Calculated properties

K2H4CoS2O10 (space group P-1) by PBEsol+U → maximum local spin moment 2.691 μ_B
cubic Ba2RuFeO6 (space group No. 225), +1.5% uniaxial strain along [111], other dimensions held by HSE06 hybrid DFT → maximum local spin moment 4.173 μ_B
cubic Sr2CrNbO6 (space group No. 225), spins ferromagnetic by rSCAN → maximum local spin moment 2.630 μ_B
rhombohedral NiAg2Mn2O6 (space group No. 148) by r2SCAN meta-GGA (remark: not the ground state) → maximum local spin moment 2.897 μ_B
rhombohedral Rh4CoSi2 (space group No. 166), spins up-up-down by HLE17 → maximum local spin moment 1.937 μ_B
α-Sr2VO4 (space group I4/mmm) by HSE06 hybrid DFT → maximum local spin moment 1.013 μ_B
LiSc2OsO6 (space group P21/c), +1.5% biaxial strain in the (001) plane, other dimensions held by r2SCAN meta-GGA → maximum local spin moment 2.131 μ_B, E(ε) − E(0) 4.995 meV atom⁻¹, average in-plane stress (tensile positive) 5.068 GPa
rhombohedral PrAlH6 (space group No. 166) by HSE06 hybrid DFT → maximum local spin moment 1.894 μ_B
monoclinic GeCu2O4 (space group No. 15), -1.5% biaxial strain in the (110) plane, other dimensions held by DFT (PBEsol) (remark: doubtful: it relaxed to a cell whose proportions differ from the given one's by over 8%) → maximum local spin moment 0.558 μ_B, E(ε) − E(0) 4.142 meV atom⁻¹, average in-plane stress (tensile positive) -3.612 GPa [measured: GeCu2O4 (I41/amd): ordered moment = 0.89 μB (for Cu, roughly, at 2 K, by neutron diffraction, on a powder)]
MgLa2FeO6 (space group C2/m), at 6 GPa by HSE06 hybrid DFT → maximum local spin moment 1.910 μ_B
Mn2SeTe (space group P3m1) by r²SCAN+SOC (remark: not the ground state) → maximum local spin moment 4.518 μ_B, maximum absolute m_orb over all atomic sites 0.013 μ_B
monoclinic FeCoC (space group No. 10), spins up-up-down-down by WC → maximum local spin moment 1.629 μ_B, relative energy ΔE (FM start = 0) 35.15 meV per Fe atom
tetragonal Li2EuGeS4 (space group No. 121), -0.75% biaxial strain in the (100) plane by M05-2X → maximum local spin moment 6.869 μ_B
triclinic C7H7Cl2CuN7 (space group No. 2), at 1.5 GPa by rVV10 (remark: doubtful: the cell isn't fully relaxed) → maximum local spin moment 0.530 μ_B
rhombohedral VPt2S6 (space group No. 148), spins alternating (10-11) planes by HSE06 hybrid DFT → maximum local spin moment 1.076 μ_B
orthorhombic Cr2AgN (space group No. 59) by HSE12 (remark: not the ground state) → maximum local spin moment 2.945 μ_B
triclinic C8H12Cl4N4O2V2 (space group No. 2) by r²SCAN+rVV10 → maximum local spin moment 0.733 μ_B
KFeO3 (space group R-3) by LAK → maximum local spin moment 2.680 μ_B
Tl4MnSnF12 (space group R-3m), at 4 GPa by r2SCAN meta-GGA → maximum local spin moment 2.743 μ_B
trigonal MnRe2O8 (space group No. 164) by DFT (PBEsol) (remark: not the ground state) → maximum local spin moment 4.649 μ_B
rhombohedral PbNiC2O6 (space group No. 166), at 5 GPa by M05-2X → maximum local spin moment 1.810 μ_B
cubic CuMn2Se4 (space group No. 227), spins up-up-down-down by DFT (PBEsol) → maximum local spin moment 2.696 μ_B, ΔE vs. the calculation with initially parallel spins 17.04 meV per Mn atom, electronic DOS in a window of about ±0.4 eV centered on the Fermi energy 0.640 states/eV per atom
cubic Cs2CoF6 (space group No. 225) by SCAN → maximum local spin moment 3.453 μ_B
tetragonal Eu2Zn7Al (space group No. 115) by AM05+U → maximum local spin moment 6.738 μ_B
monoclinic Mg2Mn2S3Te (space group No. 8), spins up-up-down by HSE06 hybrid DFT → maximum local spin moment 4.471 μ_B, ΔE vs. the calculation with initially parallel spins -79.22 meV per Mn atom
orthorhombic MnSe (space group No. 63) by HSE06 hybrid DFT (remark: not the ground state) → maximum local spin moment 4.553 μ_B
Sc2ZrCo3 (space group P4/mmm) by PBEsol+SOC → maximum local spin moment 0.483 μ_B, maximum absolute m_orb over all atomic sites 0.024 μ_B
VCl3, nanosheet, on the lattice of TiCl3 by r²SCAN+rVV10 → maximum local spin moment 1.866 μ_B
Ba2MnZn2As2O2 (space group I4/mmm), spins alternating (101) planes by HSE06 hybrid DFT → maximum local spin moment 4.449 μ_B
trigonal RbAgRuCl6 (space group No. 149), on the lattice of KAgRuCl6 by HSE06 hybrid DFT (remark: doubtful: the run may have ended in a false, metastable or unconverged electronic or spin state) → maximum local spin moment 1.319 μ_B
tetragonal AmOCl (space group No. 129), +2.25% uniaxial strain along [110], other dimensions held by r2SCAN meta-GGA → maximum local spin moment 6.011 μ_B
tetragonal Cs2KCrBrCl5 (space group No. 107) by r2SCAN meta-GGA → maximum local spin moment 2.948 μ_B